Computed values

* LiTiNbO5 (space group #36): DFT (r2SCAN) atomic volume 11.7 Å³/atom
* Ca2PO3N (space group #62): DFT (r2SCAN) atomic volume 12.3 Å³/atom
* TiRuGe (space group #189): DFT (r2SCAN) atomic volume 14.9 Å³/atom
* TlInF6 (space group P21/m): DFT (r2SCAN) atomic volume 12.0 Å³/atom
* fcc scandium(III) hydride: DFT (r2SCAN) atomic volume 6.7 Å³/atom
* Cs12BaSn5I12 (space group #156): DFT (r2SCAN) atomic volume 53.1 Å³/atom
* CdGa4Bi4S (space group R3m): r2SCAN+rVV10 atomic volume 30.2 Å³/atom
* Hg2SiTe4 (space group I-4): r2SCAN+rVV10 atomic volume 32.0 Å³/atom
* Cr2B3 (space group #63): DFT (r2SCAN) atomic volume 8.0 Å³/atom; vs experimental value: volume 8.10 Å³/atom (diffraction)
* Sr2ZrTi(BO3)4 (space group #148): DFT (r2SCAN) atomic volume 11.7 Å³/atom
* Rb4SnO4 (space group #14): DFT (r2SCAN) atomic volume 22.9 Å³/atom; vs experimental value: Rb4SnO4 (P-1): volume 22.45 Å³/atom (293 K, diffraction)
* Pr2O2S (space group I4/mmm): r2SCAN+rVV10 atomic volume 19.1 Å³/atom
* AgRh2Ir3As4Te8 (space group #147): r2SCAN+rVV10 atomic volume 21.4 Å³/atom
* LuCoH3 (space group #63): DFT (r2SCAN) atomic volume 8.6 Å³/atom
* Cs2Hg2CdSe3S (space group #12): DFT (r2SCAN) atomic volume 32.5 Å³/atom
* Sr4Mg8In3Ga3Al2N16 (space group #6): DFT (r2SCAN) atomic volume 13.4 Å³/atom
* La2Ag2Ti3O10 (space group I4/mmm): DFT (r2SCAN) atomic volume 12.5 Å³/atom; vs experimental value: volume 12.43 Å³/atom (diffraction)
* TiPd5Hg2 (space group #139): DFT (r2SCAN) atomic volume 16.2 Å³/atom
* CaAg4Al8Si (space group #99): DFT (r2SCAN) atomic volume 18.8 Å³/atom
* RuOsIr4Zn2Ga4Ge4 (space group #34): DFT (r2SCAN) atomic volume 15.0 Å³/atom
* Cu3V4WO16 (space group #2): r2SCANh atomic volume 10.2 Å³/atom
* Fe2CrTi2O8 (space group #7): r2SCAN+U atomic volume 10.2 Å³/atom
* Al2Si2O7 (space group #31): hybrid DFT (HSE06) atomic volume 15.2 Å³/atom
* Sc3Mg7N2 (space group P-3m1): DFT (r2SCAN) atomic volume 19.2 Å³/atom
* Na2PbNiO4 (space group #24): r2SCAN+U atomic volume 11.8 Å³/atom
* Na2MnGeF6 (space group #146): r2SCAN+U atomic volume 13.6 Å³/atom
* Pb3Sn2 (space group #63): DFT (PBEsol) atomic volume 29.0 Å³/atom
* gadolinium oxide bromide (space group #129): r2SCAN+rVV10 atomic volume 20.3 Å³/atom
* BaCa2Bi3 (space group #189): rev-vdW-DF2 atomic volume 37.8 Å³/atom
* La2Pd3Si5 (space group #72): DFT (r2SCAN) atomic volume 18.1 Å³/atom
* disodium sulfite (space group #147): HSE06+D3 atomic volume 12.5 Å³/atom; vs experimental value: volume 13.10 Å³/atom (diffraction)
* HgAs4 (space group #92): DFT (r2SCAN) atomic volume 25.1 Å³/atom